{"formula": "tetragonal TiHfSr₃O₇", "sg": "I4mm", "case": "uniaxial strain ∥ [001]: -0.75%", "xc": "PBEsol", "length of lattice vector a [Å]": 4.013, "unit cell dimension c [Å]": 20.29, "density ρ [g/cm^3]": 6.110, "average nearest-neighbor distance [Å]": 2.117, "min. O–1NN distance [Å]": 1.908, "largest O–ligand distance in the first coordination shell [Å]": 2.078}
{"formula": "trigonal MgPb₂S₂Se", "sg": "P3̄m1", "case": "+3% biaxial (0001) strain at constant perpendicular cell length", "xc": "rev-vdW-DF2", "strain-induced change in total energy [meV atom⁻¹]": 16.62, "average in-plane normal stress (+ tensile, − compressive) [GPa]": 3.301}
{"formula": "orthorhombic Ni₂CoFe", "sg": "Pmmm", "xc": "revPBE", "net magnetic moment μ [μB per atom]": 1.4}
{"formula": "tetragonal Pd₆PtFe", "sg": "P4/mmm", "xc": "SevenNet-l3i5 (machine-learned potential)", "formation energy per atom [eV per atom]": 0.0}
{"formula": "trigonal Sc₃C₂Cl", "sg": "P3̄m1", "xc": "PET-OMAD-S (machine-learned potential)", "lowest Γ-point phonon frequency excluding acoustic modes (imaginary reported as negative) [cm⁻¹]": 124.9}
{"formula": "orthorhombic Sn₂Cu₃Ni₃", "sg": "Amm2", "case": "+2.4% biaxial (100) strain at constant perpendicular cell length", "xc": "RPBE", "N(E) within ~0.2 eV of E_F [states/eV per atom]": 0.602}
{"formula": "Bi₅SbSeTe₈", "case": "2D sheet, ε_biax = -1% in plane", "xc": "r2SCAN", "average nearest-neighbor distance [Å]": 3.055, "out-of-plane distance between the outermost atoms [Å]": 7.600, "min. Bi–1NN distance [Å]": 3.040, "largest Bi–ligand distance in the first coordination shell [Å]": 3.252}
{"formula": "Au8SbAs3", "sg": "Amm2", "xc": "SCAN", "remark": "doubtful: it includes the strain energy of another functional's geometry", "formation energy per atom [eV per atom]": 0.1}
{"formula": "trigonal CrTiN₂", "sg": "P3m1", "xc": "RPBE", "net magnetic moment μ [μB per atom]": 0.6}
{"formula": "monoclinic Al₄CuPtIr₂", "sg": "Pm", "xc": "PBE", "atomic volume [Å3/atom]": 14}
{"formula": "monoclinic MoWHf₂N₄", "sg": "C2/m", "case": "uniaxial strain ∥ [010]: +2.4%", "xc": "r2SCAN", "atomic volume [Å3/atom]": 11}
{"formula": "orthorhombic PbAgLa₂Si₂", "sg": "Imm2", "xc": "PBEsol", "N(E) within ~0.2 eV of E_F [states/eV per atom]": 0.514}
{"formula": "trigonal Sn₂CGe", "sg": "P3m1", "case": "uniaxially strained by +2% along [0001], zero transverse strain", "xc": "AM05", "calculated E_gap [eV]": 0.0}
{"formula": "VGeSi", "sg": "F222", "case": "+2.4% biaxial strain in the (010) plane, other dimensions held", "xc": "LDA", "N(E) within ~0.2 eV of E_F [states/eV per atom]": 0.675, "strain-induced change in total energy [meV atom⁻¹]": 21.39, "average in-plane normal stress (+ tensile, − compressive) [GPa]": 10.08}
{"formula": "orthorhombic aluminum antimonide", "sg": "Cmcm", "lab value": "AlSb (F-43m): volume 28.86 Å³/atom (diffraction)", "xc": "PET-OMat-S (machine-learned potential)", "atomic volume [Å3/atom]": 25}
{"formula": "A15 AuTi₃", "case": "+1.6% (001) biaxial strain", "xc": "PBEsol", "lowest Γ-point phonon frequency excluding acoustic modes (imaginary reported as negative) [cm⁻¹]": 102.4}
{"formula": "cubic TaPb₂FeS₆", "sg": "Fm3̄m", "xc": "r2SCAN", "calculated E_gap [eV]": 0.0}
{"formula": "trigonal GaInCu₂O₄", "sg": "P3̄m1", "case": "+1.2% (0001) biaxial strain", "xc": "PBE", "calculated E_gap [eV]": 0.3}
{"formula": "orthorhombic ZnCdGeO₄", "sg": "Pmc2₁", "xc": "HSE06@PBE", "calculated E_gap [eV]": 2.6}
{"formula": "In3GaSe2S2", "sg": "P3m1", "case": "-3% biaxial strain in the (0001) plane", "xc": "PBE", "calculated E_gap [eV]": 1.1}
{"formula": "Zn3SeTe2", "sg": "I-4m2", "xc": "LDA", "conduction-band effective mass [mₑ]": 0.09}
{"formula": "Pb₄SSeTe₂", "case": "2D sheet", "xc": "rev-vdW-DF2", "remark": "doubtful", "ionization potential (IP) [eV]": 4.7}
{"formula": "rhombohedral NaHNb₂O₆", "sg": "R3", "xc": "PBEsol", "atomic volume [Å3/atom]": 12}
{"formula": "trigonal HgSn₂SeTe₂", "sg": "P3̄m1", "xc": "PET-OMAD-S (machine-learned potential)", "atomic volume [Å3/atom]": 28}
{"formula": "monoclinic FeCrB₈", "sg": "P2/m", "case": "-2.4% (001) biaxial strain", "xc": "LDA", "remark": "doubtful: the average over energy may be far from the value at the Fermi level itself, and can even change the other way", "N(E) within ~0.2 eV of E_F [states/eV per atom]": 0.259}
{"formula": "hexagonal barium germanate", "sg": "P6₃/mmc", "xc": "PBEsol", "atomic volume [Å3/atom]": 14}
{"formula": "rhombohedral GeTiO₃", "sg": "R3̄", "case": "-3% (0001) biaxial strain", "xc": "rev-vdW-DF2", "atomic volume [Å3/atom]": 14}
{"formula": "Ge3Sn", "sg": "P3m1", "xc": "PBE", "atomic volume [Å3/atom]": 27}
{"formula": "VPt7Si5Ge3", "sg": "Pm", "xc": "PBEsol", "N(E) within ~0.4 eV of E_F [states/eV per atom]": 0.389}
{"formula": "magnesia", "lab value": "formation enthalpy -603 kJ/mol (from combustion enthalpy of the element)", "xc": "PBE+D3(BJ)", "formation energy per atom [eV per atom]": -2.8}
{"formula": "tetragonal AlBiO₂Te", "sg": "I4mm", "xc": "PBE", "formation energy per atom [eV per atom]": -1.2}
{"formula": "tetragonal TeMoO₆", "sg": "P4mm", "case": "in the WMoO₆ lattice", "xc": "PET-OMAD-S (machine-learned potential)", "remark": "without LO-TO splitting", "highest optical phonon frequency at Γ [cm⁻¹]": 1007}